Simulation summary

r2SCAN+rVV10 predicts that ZrMoSeTe3 in P3m1 has a lattice constant a of 3.677 Å, a lattice constant c of 13.83 Å, a density of 6.652 g/cm³ and a mean distance to the nearest neighbour of 2.746 Å. r²SCAN gives Hf2NiGa3 in R-3m a lattice constant a of 5.175 Å, a lattice constant c of 12.18 Å, a density of 11.01 g/cm³, a mean distance to the nearest neighbour of 2.655 Å and a mean distance from Hf to its 16 nearest neighbours of 3.029 Å. GGA-PBEsol predicts that SrPdMnSi2 in #22 has a lattice constant a of 5.869 Å, a lattice constant b of 5.883 Å, a lattice constant c of 10.22 Å, a density of 5.746 g/cm³, a mean distance to the nearest neighbour of 2.586 Å and a mean distance from Si to its 5 nearest neighbours of 2.461 Å. r²SCAN predicts that indium oxyfluoride (InOF) in #14 has a lattice constant a of 5.171 Å, a lattice constant b of 5.377 Å, a lattice constant c of 5.467 Å, a density of 6.591 g/cm³, a mean distance to the nearest neighbour of 2.138 Å and a β of the conventional cell of 96.62 °. As measured, InOF (Fddd) has a density of 6.6 g/cm³. r²SCAN gives MgY2Al in Fm-3m a lattice constant a of 7.368 Å, a density of 3.804 g/cm³ and a mean distance to the nearest neighbour of 3.190 Å. r²SCAN predicts that In2Al2PSb3 in #160 (-3% (0001) biaxial strain) has a lattice constant a of 4.244 Å, a lattice constant c of 43.87 Å, a density of 4.949 g/cm³, a mean distance to the nearest neighbour of 2.594 Å, a shortest distance from Al to its first shell of neighbours of 2.378 Å and a longest distance from Al to its first shell of neighbours of 2.653 Å. r²SCAN gives SnSi7 in #25 (under an applied pressure of 1 GPa) a lattice constant a of 3.922 Å, a lattice constant b of 7.863 Å, a lattice constant c of 5.558 Å, a density of 3.054 g/cm³, a mean distance to the nearest neighbour of 2.373 Å and a shortest distance from Sn to its first shell of neighbours of 2.530 Å. r²SCAN predicts that NbVAl6 in #123 has a lattice constant a of 3.793 Å, a lattice constant c of 8.407 Å, a density of 4.198 g/cm³ and a mean distance to the nearest neighbour of 2.682 Å. r²SCAN gives Ti2Pt2GeSi in #160 a lattice constant a of 4.177 Å, a lattice constant c of 20.49 Å, a density of 9.439 g/cm³, a mean distance to the nearest neighbour of 2.537 Å, a shortest distance from Si to its first shell of neighbours of 2.521 Å and a longest distance from Si to its first shell of neighbours of 2.545 Å. HSE predicts that GeSi7 in Cm has a lattice constant a of 12.82 Å, a lattice constant b of 3.867 Å, a lattice constant c of 6.693 Å, a density of 2.737 g/cm³, a mean distance to the nearest neighbour of 2.358 Å and a β of the conventional cell of 100.0 °. GGA-PBEsol predicts that ScZrTi2P2 in #107 has a lattice constant a of 3.667 Å, a lattice constant c of 14.28 Å, a density of 5.085 g/cm³ and a mean distance to the nearest neighbour of 2.628 Å. GGA-PBEsol predicts that AuAsO2 in #11 (-0.8% (001) biaxial strain) has a lattice constant a of 6.069 Å, a lattice constant b of 3.036 Å, a lattice constant c of 6.673 Å, a density of 8.776 g/cm³, a mean distance to the nearest neighbour of 1.916 Å and a shortest distance from Au to its first shell of neighbours of 2.043 Å. r²SCAN predicts that Li2InGaSe4 in #82 has a lattice constant a of 5.930 Å, a lattice constant c of 11.29 Å, a density of 4.301 g/cm³, a mean distance to the nearest neighbour of 2.472 Å, a shortest distance from Li to its first shell of neighbours of 2.535 Å and a longest distance from Li to its first shell of neighbours of 2.570 Å. r²SCAN gives FeB-type hafnium monosilicide in #62 (+1.5% (100) biaxial strain) a lattice constant a of 6.785 Å, a lattice constant b of 3.830 Å, a lattice constant c of 5.304 Å, a density of 9.953 g/cm³, a mean distance to the nearest neighbour of 2.598 Å and a shortest distance from Si to its first shell of neighbours of 2.484 Å. When HfSi (Pnma) is measured, a = 6.889, b = 3.772, c = 5.223 Å (diffraction, on the paper's own axes). When unstrained HfSi (Pnma) is measured, the density is 10.28 g/cm³ (X-ray). r²SCAN predicts that InGa3PSb3 in R3m has a lattice constant a of 8.572 Å, a lattice constant c of 10.55 Å, a density of 5.343 g/cm³, a mean distance to the nearest neighbour of 2.542 Å and a mean distance from Ga to its 4 nearest neighbours of 2.603 Å. r²SCAN predicts that K2ZnO2 in Ibam has a lattice constant a of 5.952 Å, a lattice constant b of 10.44 Å, a lattice constant c of 5.373 Å, a density of 3.494 g/cm³ and a mean distance to the nearest neighbour of 2.261 Å. As measured, it has a density of 3.36 g/cm³ (single crystal, directly measured, not X-ray).